Simulation summary

AlScBi2O6 [R3] by DFT (PBEsol) -> volume 12 Å³/atom
ZnO [P63/mmc] by r2SCAN+D3(BJ) -> volume 14 Å³/atom; vs experiment: ZnO (P63mc): volume = 11.90 Å³/atom (293 K, diffraction)